Simulation summary

## cubic hafnium dioxide
DFT-LDA results
formation energy per atom: -3.96 eV atom⁻¹
measured: HfO2 (monoclinic, P21/c): formation enthalpy = -1144.7 kJ/mol (298 K)

## NbPtSi2 in Pmmm
GGA-PBEsol results
formation energy per atom: -0.56 eV atom⁻¹

## SrSi2 in P4132
GGA-PBEsol results
formation energy per atom: -0.41 eV atom⁻¹
measured: SrSi2 (I41/amd): formation enthalpy = -120.9 kJ/mol (298 K, Knudsen effusion mass spectrometry and weight loss)

## Zn3SSeTe in P3m1, #156
PBE+D3(BJ) results
remark: doubtful: it includes the strain energy of another functional's geometry
formation energy per atom: -0.58 eV atom⁻¹

## AuPt3 in Cmmm, #65
GGA-PBEsol results
formation energy per atom: 0.04 eV atom⁻¹

## CdSiCS in P3m1, #156
GGA-PBEsol results
formation energy per atom: 0.05 eV atom⁻¹

## GaAl6 in C2/m
PET-OMat-S (machine-learned potential) results
formation energy per atom: 0.01 eV atom⁻¹

## Pb4NiCr3 in P-3m1, #164
GGA-PBEsol results
formation energy per atom: 0.58 eV atom⁻¹

## CuAuSb in P4/nmm, #129
MACE-MPA-0 (machine-learned potential) results
remark: doubtful: it relaxed to a cell whose proportions differ from the given one's by over 8%
formation energy per atom: 0.05 eV atom⁻¹

## Mo4N3 in I4/mmm, #139
PET-OMat-S (machine-learned potential) results
formation energy per atom: -0.26 eV atom⁻¹

## Sn2PbBaO6 in P4/mmm, #123
LAK results
remark: doubtful: it includes the strain energy of another functional's geometry
formation energy per atom: -2.14 eV atom⁻¹

## Au4Co9Eu in I4/mcm, #140
PBE+U results
formation energy per atom: 0.07 eV atom⁻¹

## Sr2TiSnO6 in Fm-3m
GGA-PBE results
formation energy per atom: -2.68 eV atom⁻¹

## ordered HgS0.5Se0.5 in Cm, #8
GGA-PBEsol results
remark: doubtful: it includes the strain energy of another functional's geometry
formation energy per atom: -0.21 eV atom⁻¹

## Mo5Hf2N7 in C2/m, #12
GGA-PBE results
remark: doubtful
formation energy per atom: -0.52 eV atom⁻¹

## SnGe2Se3 in P3m1
DFT-LDA results
formation energy per atom: -0.27 eV atom⁻¹

## MnCdSe2 in R-3m, #166
GGA-PBEsol results
formation energy per atom: -0.45 eV atom⁻¹

## Al4NiCo2Mn in Cmmm, #65, ordered, space group Cmmm, 71% unlike pairs
WC results
remark: doubtful: it includes the strain energy of another functional's geometry
formation energy per atom: -0.50 eV atom⁻¹

## GeSnO4 in P321
rev-vdW-DF2 results
remark: doubtful: it includes the strain energy of another functional's geometry
formation energy per atom: -1.45 eV atom⁻¹

## ZrLa2SrO6 in P2_1/c, #14
GGA-PBEsol results
formation energy per atom: -3.33 eV atom⁻¹

## NbCo2 in P63/mmc
r2SCAN meta-GGA results
remark: doubtful: it includes the strain energy of another functional's geometry
formation energy per atom: -0.05 eV atom⁻¹
measured: NbCo2 (Fd-3m): formation enthalpy = -13.7 kcal/mol, or -0.198 eV/atom (298 K)

## ZnSnPbTe3 in P3m1, #156
DFT-LDA results
remark: doubtful: it includes the strain energy of another functional's geometry
formation energy per atom: -0.21 eV atom⁻¹

## YTiO3 in P3m1, #156
SevenNet-0 (machine-learned potential) results
remark: doubtful: it relaxed to a cell whose proportions differ from the given one's by over 8%
formation energy per atom: -3.07 eV atom⁻¹

## InCoFe2 in P4/mmm, #123
GGA-PBE results
formation energy per atom: 0.17 eV atom⁻¹

## CsCl-type MgPd in Pm-3m
SevenNet-l3i5 (machine-learned potential) results
formation energy per atom: -0.73 eV atom⁻¹

## VTiBa2S6 in P-3m1, #164
GGA-PBEsol results
formation energy per atom: -1.58 eV atom⁻¹

## ZnSiBi2 in P3m1
GGA-PBEsol results
formation energy per atom: 0.39 eV atom⁻¹

## PbGaFe2Pr in I4mm, #107
SevenNet-l3i5 (machine-learned potential) results
remark: not the ground state
formation energy per atom: -0.03 eV atom⁻¹

## SnPb7 in Pmm2
MACE-MPA-0 (machine-learned potential) results
formation energy per atom: 0.27 eV atom⁻¹

## Co2Pd in Cmcm, spins ferromagnetic
DFT-LDA results
remark: doubtful: it includes the strain energy of another functional's geometry
formation energy per atom: 0.11 eV atom⁻¹

## ordered In0.5Ga0.5S in P-6m2, #187
DFT-LDA results
formation energy per atom: -0.69 eV atom⁻¹

## CdSiS3, nanosheet
r2SCAN meta-GGA results
remark: doubtful: it includes the strain energy of another functional's geometry
formation energy per atom: -0.33 eV atom⁻¹